Calculated properties

When Ba2CaH6 (P-3) is calculated with DFT-r2SCAN, the magnetic moment is 0.0 μB per atom.

We ran DFT-r2SCAN on trigonal W6Sc3MgN12 (P312) and found that its cell volume per atom is 11 Å^3/atom.

When the (001) surface plane of tetragonal UThSi (P4/nmm) is calculated with DFT-r2SCAN, the work function Φ is 2.6 eV.

We ran DFT-r2SCAN on AcScO3 (Pnma) and found that its theoretical minimum direct energy gap is 4.57 eV.

When rhombohedral ReSbO6 (R-3) is calculated with r²SCAN+rVV10, the magnetic moment is 0.0 μB per atom.

We ran r²SCAN, with faces that PET-OMat relaxed and DFT didn't on rhombohedral PaAcO4 (R-3m) and found that its formation energy of a 5 nm nanoparticle (slabs relaxed with an MLIP only) is -3.854 eV/atom.

When tetragonal LiKO (P4/nmm) is calculated with HSE06+D3, the cell volume per atom is 12 Å^3/atom.

When cubic CsHgCl3 (Pm-3m) is calculated with HSE06+D3, the formation energy from the elements is -1.4 eV/atom.

When Ho2IrPt (P4/mmm) is calculated with DFT-PBEsol (remark: 4f levels left out), the theoretical band gap Eg is 0.0 eV.

When orthorhombic LuLaTe3 (Cmcm) is calculated with DFT-PBE, the density is 6.97 g/cm^3, the signed distance to the hull of all other phases (positive above) is 5 meV atom⁻¹ and the E_coh per atom is 4.59 eV/atom.

When tetragonal TiLiO2 (I41/amd) is calculated with DFT-PBE, the formation energy from the elements is -2.6 eV/atom.

We ran DFT-PBE on the (111) surface plane of fcc lanthanum metal and found that its work function Φ is 3.2 eV. In experiments on La (P63/mmc), the work function is 3.3 eV (value at 0 K).

We ran r²SCAN+rVV10 on the (0001) surface plane of trigonal ThNaKP2 (P-3m1) (remark: may be polar) and found that its surface energy is 0.2 J/m².

When tetragonal MgCaRb2Cl6 (I4/m) is calculated with DFT-HSE06, the theoretical minimum direct energy gap is 6.71 eV.

We ran DFT-r2SCAN on cubic SnNi4Sm (F-43m) and found that its formation energy from the elements is -0.3 eV/atom.

We ran r²SCAN+rVV10 on the (010) surface plane of orthorhombic gallium oxide bromide (Pca21) and found that its semilocal EA is 4.68 eV and its semilocal IP is 7.16 eV.

When Cu: the Cu(111) surface with 3 O added, structure f97b16 is calculated with DFT-r2SCAN, the E − E_initial is -0.27 eV.

When rhombohedral MgBa2B6O12 (R-3) is calculated with r²SCAN+rVV10, the formation energy from the elements is -2.9 eV/atom.

When matlockite-type barium fluoride iodide (P4/nmm) is calculated with rev-vdW-DF2, the cell volume per atom is 29 Å^3/atom. Measurements on it find a volume of 28.74 Å³/atom (diffraction).

We ran r²SCAN+rVV10 on triclinic nickel diselenide (P-1) and found that its formation energy from the elements is -0.3 eV/atom. In the lab, NiSe2 (Pa-3) shows a formation enthalpy of -108.9 kJ/mol (298 K, quoted from Gmelin's Handbook of Inorganic Chemistry).

When alphaII-oxovanadium(V) phosphate is calculated with DFT-HSE06, the theoretical minimum direct energy gap is 3.72 eV.

We ran VASP (PBEsol) on a Σ5(310) boundary in molybdenum decorated with boron and carbon and found that its grain-boundary energy γGB is -1.78 J/m², its W_sep is 5.83 J/m² and its grain-boundary expansion eGB is 0.461 Å.

When CsAu(IO3)4 (P-1) is calculated with GLLB-SC, the theoretical GLLB-SC direct–fundamental gap difference is 0.04 eV.

When α-dimagnesium diphosphate (P21/c) is calculated with DFT-r2SCAN, the cell volume per atom is 11 Å^3/atom. When it is measured, the volume is 10.82 Å³/atom (296 K, diffraction).